Calculated properties

| compound | space group | system | experimental value | theory | theoretical bandgap energy [eV] |
|---|---|---|---|---|---|
| tetragonal distrontium stannate | P4_2/ncm | - | Sr2SnO4 (Cmce): optical gap = 4.6 eV (roughly, at an unstated temperature, by optical absorption) | DD-r²SCANH with spin-orbit coupling | 5.95 |
| tetragonal CeSrN2 | I4_1/amd | - | - | HSE06 | 1.66 |
| orthorhombic ScSr2NaSe4 | Cmmm | - | - | r2SCAN | 1.99 |
| LaZn3P3 | P63/mmc | - | band gap = 0.4 eV (hexagonal ScAl3C3-type, powder, UV-Vis diffuse reflectance) | HSE06 | 0.64 |
| monoclinic thiocyanogen | C2/c | - | - | r²SCAN+D4 | 2.97 |
| HfFe2Si2 | Pbcm | - | - | r2SCAN | 0.00 |
| Na3AlF6 | P21/c | - | - | PBE0 | 9.96 |
| orthorhombic IrSeI | Pnma | spin-restricted | - | optB86b-vdW | 0.57 |
| rhombohedral InMg4SbTe4 | R3m | - | - | HSE06 | 1.49 |
| Li14MgO8 | F-43m | - | - | HSE06 | 6.60 |
| rhombohedral Na2K3Se4I | R-3m | - | - | HSE06 | 1.97 |
| rhombohedral lutetium carbodiimide | R-3c | - | - | G0W0 with spin-orbit coupling | 6.36 |
| Cs2Se2 | Pbam | - | - | HSE06 | 2.27 |
| matlockite-type BaIF | P4/nmm | - | - | HSEsol | 4.80 |
| orthorhombic NbSiCl8 | Immm | - | - | HSE06 | 2.13 |
| cubic Cs3SeF | Pm-3m | - | - | HSE06 | 3.01 |